optB88-vdW run on HfTeSe (P-3m1) finished: density of states within about 0.4 eV of the Fermi level = 0.171 states/eV per atom
MACE-MPA-0 (machine-learned potential) run on Tl₂SnCl₆ (thallium hexachlorostannate) (Fm3̄m), biaxially strained by -1.2% in the (001) plane finished: volume = 29 Å³ per atom [experimental value: unstrained Tl2SnCl6 (Fm-3m): volume = 27.53 Å³/atom (diffraction)]
rigid-ion Morse (force field) run on Ba₃ZrSn₂O₉ (P4/mmm), ε_[001] = -0.5%, uniaxial finished: volume = 14 Å³ per atom
DFT (PBE) run on NiFe₂Co (I4/mmm) finished: density of states within about 0.2 eV of the Fermi level = 0.975 states/eV per atom, mean Fermi velocity = 2.994 10⁵ m/s, spin polarisation near the Fermi level = -52.92 %, largest spin moment on one atom = 2.586 μB
DFT (PBE) run on CdCoO₂ (Pmc2₁), opposite spins on successive (001) layers (remark: doubtful: it includes the strain energy of another functional's geometry) finished: energy relative to the ferromagnetic start = -41.73 meV per Co atom
PBE+U run on Sr₅V₂CrO₁₀ (Cm) finished: volume = 15 Å³ per atom
rSCAN run on TaNb2VO10 (Pm), at 6 GPa finished: calculated band gap = 1.4 eV
DFT (r2SCAN) run on Ga₃AlO₆ (Cm) finished: calculated band gap = 3.4 eV [experimental value: Al0.5Ga1.5O3 (alloy, monoclinic beta, C2/m): band gap = 5.15 eV (film, XPS energy loss onset)]
DFT (PBEsol) run on Ga₆N₅P (Cm), ε_[010] = +4.5%, uniaxial finished: volume = 13 Å³ per atom
DFT (PBEsol) run on Ag₂CuAl (P3m1), ε_[112̄0] = -1.6%, uniaxial finished: density of states within about 0.2 eV of the Fermi level = 0.206 states/eV per atom, energy relative to the unstrained cell = 1.878 meV/atom, uniaxial stress, positive in tension = -2.379 GPa
DFT (PBEsol) run on Ga₃Al₂Sb₅ (Imm2) finished: calculated band gap = 0.5 eV [experimental value: Al0.4Ga0.6Sb (alloy, F-43m): band gap = 1.16 eV (300 K, cast ingot, p-type 8.6e17 to 2.8e18 cm-3, optical)]
r2SCAN+rVV10 run on CeTe₃ (cerium tritelluride), isolated sheet, strained -1% along both in-plane axes finished: work function = 4.8 eV